Within r2SCAN+SOC, tetragonal CaLa₂Zn (P4/mmm) is found to have a cell volume per atom of 34.0 Å^3/atom.
monoclinic GaAl₃N₃As (Cm) was studied in DFT-PBEsol, where its cell volume per atom equals 13.3 Å^3/atom.
orthorhombic W₂CoPt (Pmm2) was studied in DFT-r2SCAN, where its cell volume per atom equals 14.2 Å^3/atom.
Within DFT-PBEsol, Hf3NbN4 (I4/mmm) is found to have a cell volume per atom of 11.2 Å^3/atom.
Ta2AlW6Ti3 (Imm2) was studied in SOGGA, where its cell volume per atom equals 15.9 Å^3/atom.
Within BEEF-vdW, FeBi2 (Pnnm) is found to have a cell volume per atom of 25.1 Å^3/atom.
Within r2SCAN+D3(BJ), rhombohedral ordered AlP₀.₆Sb₀.₄ (R3m) (-1.5% biaxial strain in the (10-10) plane) is found to have a cell volume per atom of 23.1 Å^3/atom.
Ru3Ge2 (P-3m1) was studied in DFT-r2SCAN, where its cell volume per atom equals 15.0 Å^3/atom.
tetragonal Zn₄SeS₂Te (I-4) was studied in DFT-PBEsol, where its cell volume per atom equals 21.9 Å^3/atom.
Within DFT-HSE06, β-brass (ZnCu) (Pm-3m) is found to have a cell volume per atom of 13.0 Å^3/atom. When ZnCu (Pm-3m) is measured, the volume is 12.77 Å³/atom (diffraction).
Within DFT-HSE06, tetragonal Sr₂MgAg (P4mm) is found to have a cell volume per atom of 34.3 Å^3/atom.
tetragonal Bi₃S₃O₂ (I4/mmm) (+0.8% biaxial strain in the (001) plane) was studied in r2SCAN+D3(BJ), where its cell volume per atom equals 20.7 Å^3/atom. As measured, unstrained Bi3S3O2 (I4/mmm) has a volume of 20.31 Å³/atom (diffraction).
Within PET-OMat-S (machine-learned potential), orthorhombic ordered Ga₀.₈Al₀.₂N (Imm2) is found to have a cell volume per atom of 11.5 Å^3/atom.
LiLuTe2 (P-3m1) was studied in rMS-RPBEl, where its cell volume per atom equals 28.1 Å^3/atom.
Cs2AuI (P4/mmm) was studied in DFT-PBEsol, where its cell volume per atom equals 41.3 Å^3/atom.
Within rev-vdW-DF2, tetragonal LaPt₂Ge₂ (I4/mmm) is found to have a cell volume per atom of 20.2 Å^3/atom.
Within DFT-r2SCAN, rhombohedral YAl₃N₄ (R3m) is found to have a cell volume per atom of 12.2 Å^3/atom.
Within CHGNet 0.3.0 (machine-learned potential), tetragonal Zn₄O₃S (I-42m) (at 12 GPa) is found to have a cell volume per atom of 13.0 Å^3/atom.
Within MACE-MPA-0 (machine-learned potential), monoclinic HfTa₄ (C2/m) is found to have a cell volume per atom of 19.0 Å^3/atom.
Within AM05, cubic MnRuAuAl (F-43m) is found to have a cell volume per atom of 14.2 Å^3/atom.
Within WC, tetragonal HfTiNbCu (P4mm) is found to have a cell volume per atom of 16.6 Å^3/atom.
Within DFT-PBEsol, hexagonal Sc₂Cd (P6₃/mmc) is found to have a cell volume per atom of 22.0 Å^3/atom.
monoclinic Cu₂Ni₂AgAuIn₄ (Cm) was studied in DFT-PBEsol, where its cell volume per atom equals 17.1 Å^3/atom.
Within vdW-DF-cx, rhombohedral Zn₂Mg₂SeTe₃ (R3m) is found to have a cell volume per atom of 30.1 Å^3/atom.
Within PET-MAD-S 1.6+D3(BJ) (machine-learned potential), trigonal Ga₂AlN₃ (P3m1) (+1% uniaxial strain along [0001]) is found to have a cell volume per atom of 11.0 Å^3/atom.
Within LAK, tetragonal NiPtAl₂ (P4/mmm) is found to have a cell volume per atom of 13.4 Å^3/atom.
Within DFT-PBEsol, tetragonal CsKSe (P4/nmm) is found to have a cell volume per atom of 38.5 Å^3/atom.
hexagonal ordered Ga₀.₅Al₀.₅S (P-6m2) was studied in DFT (LDA), where its cell volume per atom equals 20.7 Å^3/atom.
Within PET-OMat-S (machine-learned potential), rhombohedral Ti₂Pd₂GeSi (R3m) (-1.2% biaxial strain in the (0001) plane) is found to have a cell volume per atom of 17.0 Å^3/atom.
tetragonal Rb₂HgSnTe₄ (I-42m) was studied in DFT-PBEsol, where its cell volume per atom equals 35.2 Å^3/atom. When Rb2HgSnTe4 (I-42m) is measured, the volume is 35.31 Å³/atom (100 K, diffraction).
orthorhombic ordered Hf₀.₅Ti₀.₅Nb₄ (Cmmm) (+1.5% biaxial strain in the (010) plane) was studied in HSE03, where its cell volume per atom equals 18.4 Å^3/atom.
rhombohedral KLi₂Sb (R-3m) was studied in DFT-HSE06, where its cell volume per atom equals 27.9 Å^3/atom.